Computed values

- La2RhSi (R3m, No. 160): r2SCAN+rVV10 V/N 29 A^3/atom
- YRhAs (P-62m, No. 189): DFT (r2SCAN) V/N 18 A^3/atom
- Zr2CuAu (Pmma, No. 51): DFT (r2SCAN) V/N 19 A^3/atom
- Cu3Au-type Ag3Au: DFT (r2SCAN) V/N 17 A^3/atom
- Pd13Tl9 (P-3m1, No. 164): DFT (r2SCAN) V/N 18 A^3/atom [measured: volume 17.76 Å³/atom (diffraction)]
- Rh3SnB (P4/mbm, No. 127): DFT (r2SCAN) V/N 14 A^3/atom
- La3Ag4Sn4 (Immm, No. 71): DFT (r2SCAN) V/N 25 A^3/atom
- La2Al3Ge (P-6m2, No. 187): DFT (r2SCAN) V/N 25 A^3/atom